| crystal | symmetry | method | calculated electronic band gap [eV] | observed |
|---|---|---|---|---|
| tetragonal Ac2SrO4 | I-42d | DD-r²SCANH with spin-orbit coupling | 6.2 | - |
| monoclinic GaBaH5 | P21 | HSE06 | 2.9 | - |
| orthorhombic Ga3InAsP3 | Amm2 | HSE06 | 1.4 | - |
| LiPb2Br5 | I4/mcm | r²SCAN+rVV10 | 3.5 | - |
| tetragonal silver orthothiophosphate | I-42m | DD-RSH-CAM with spin-orbit coupling | 2.6 | Ag3PS4 (Pmn21): optical gap 2.43 eV (at room temperature, by diffuse reflectance) |
| orthorhombic InAgSiTe4 | Cmcm | HSE06 | 0.0 | - |
| PbTaS2 | P-6m2 | rev-vdW-DF2 | 0.0 | PbTaS2 (P63/mmc): band gap 0 eV (a metal, no gap) |
| rhombohedral ZnCs2GeCl6 | R3m | r²SCAN+rVV10 | 4.4 | - |